* nickel monoxide (Fm3̄m): r2SCAN+rVV10 (remark: not the ground state) largest local spin magnetic moment μ_spin 1.698 Bohr magnetons [expt.: ordered moment = 1.9 μB (for Ni)]
* Li2AgMnCl6 (P1): mBJ largest local spin magnetic moment μ_spin 3.671 Bohr magnetons
* CoNa₃O₂ (P4₂/mnm): r²SCAN largest local spin magnetic moment μ_spin 1.739 Bohr magnetons
* CaH₂PbO₂Br₂ (Cm), N_O (3-fold site), 1 of 8 replaced: PBE0 (remark: doubtful: the result may have an error that comes from the set-up or the analysis) largest local spin magnetic moment μ_spin 0.239 Bohr magnetons
* Sn₄MnTe₂Se₃ (Cm): r²SCAN largest local spin magnetic moment μ_spin 4.433 Bohr magnetons, ΔH_mix relative to MnSn₄Te₅ (I4) and MnSn₄Se₅ (I4) 19.97 meV per atom
* Ba2RuAlO6 (R-3m): r2SCAN+D3(BJ) (remark: not the ground state) largest local spin magnetic moment μ_spin 1.710 Bohr magnetons
* Mn₈CN (Fm3̄m): HSE largest local spin magnetic moment μ_spin 4.184 Bohr magnetons
* triclinic copper(II) tungstate, Hf_Cu, 1 of 4 replaced: GGA-PBEsol (remark: not the ground state) largest local spin magnetic moment μ_spin 0.308 Bohr magnetons
* fergusonite gadolinium tantalate(010) (C2/c), 11.0 Å slab: r²SCAN largest local spin magnetic moment μ_spin 6.928 Bohr magnetons
* NiCa₂N₂ (I4/mmm), Pd_Ni, 1 of 6 replaced: r2SCAN+rVV10 largest local spin magnetic moment μ_spin 1.127 Bohr magnetons
* gadolinium vanadate (I4₁/amd): HSE largest local spin magnetic moment μ_spin 6.884 Bohr magnetons
* TmSeO₃Cl(010) (Pnma), 6.9 Å slab: GGA-PBEsol largest local spin magnetic moment μ_spin 1.793 Bohr magnetons
* TiRbSe₂, (001)-oriented slab, about 8 Å thick, orientation given in the ordered crystal's axes, with sulfur in place of the outermost selenium: LDA largest local spin magnetic moment μ_spin 0.674 Bohr magnetons
* Mo₂BaF₈(010) (Immm), 12.5 Å slab: r2SCAN+D3(BJ) (remark: not the ground state) largest local spin magnetic moment μ_spin 1.930 Bohr magnetons
* ZnReF6 (R-3), (11-20) surface, 12.9 Å film: GAM largest local spin magnetic moment μ_spin 2.429 Bohr magnetons
* CsB3H3 (Fm-3m), neutral H vacancy, 28-atom cell: r²SCAN (remark: doubtful) largest local spin magnetic moment μ_spin 0.377 Bohr magnetons
* Sn₂GaFe₃ (P6/mmm), Ga_Fe×, supercell size: 36 atoms: r²SCAN largest local spin magnetic moment μ_spin 2.547 Bohr magnetons
* PtVSSe₃ (Cm): r2SCAN+D3(BJ) largest local spin magnetic moment μ_spin 1.245 Bohr magnetons
* Co₂TeO₃Cl₂ (P2₁/m): HSE largest local spin magnetic moment μ_spin 2.662 Bohr magnetons
* A-type yttrium(III) oxide (P3̄m1), N_O (6-fold site), 1 of 18 replaced: r2SCAN+D3(BJ) (remark: doubtful: differences from other cells or methods may come from unequal k-meshes, smearings or other settings) largest local spin magnetic moment μ_spin 0.808 Bohr magnetons
* zinc(II) oxide (F4̄3m), Pt_Zn, 1 of 16 replaced: r2SCAN+rVV10 largest local spin magnetic moment μ_spin 1.117 Bohr magnetons
* Lu₂Ba₂O₅ (P4/mmm), Cl_O (6-fold site), 1 of 20 replaced: HSE largest local spin magnetic moment μ_spin 0.040 Bohr magnetons
* LN-type zinc metatitanate, Re_Ti, 1 of 8 replaced: HSEsol (remark: doubtful: differences from other cells or methods may come from unequal k-meshes, smearings or other settings) largest local spin magnetic moment μ_spin 1.698 Bohr magnetons
* FeCuO3 (R-3): GGA-PBEsol (remark: not the ground state; doubtful: the moment doesn't fit the electron count, so bands are partly filled on this k-mesh) largest local spin magnetic moment μ_spin 1.800 Bohr magnetons
* elpasolite-type FeLiK₂F₆: LDA largest local spin magnetic moment μ_spin 4.122 Bohr magnetons
* cobalt(II) chromate (Cmcm): HSE12s largest local spin magnetic moment μ_spin 2.735 Bohr magnetons
* MoGe₂O₆ (C2/c): HSEsol largest local spin magnetic moment μ_spin 1.209 Bohr magnetons
* alpha-manganese molybdate: TASK (remark: not the ground state) largest local spin magnetic moment μ_spin 4.583 Bohr magnetons
* Bi₂MnTe₄ (P1̄): mBEEF (remark: not the ground state) largest local spin magnetic moment μ_spin 4.327 Bohr magnetons [expt.: Bi2MnTe4 (R-3m): ordered moment = 4.04 μB (for Mn, 10 K, neutron powder diffraction)]
* AlCr₃Zn₂Se₈ (R3̄m): HSE largest local spin magnetic moment μ_spin 3.136 Bohr magnetons
* VMgO₃ (Cmcm): r2SCAN+D3(BJ)-ATM largest local spin magnetic moment μ_spin 0.788 Bohr magnetons
* NiMg₅O₆ (C2/m): GGA-PBEsol largest local spin magnetic moment μ_spin 1.523 Bohr magnetons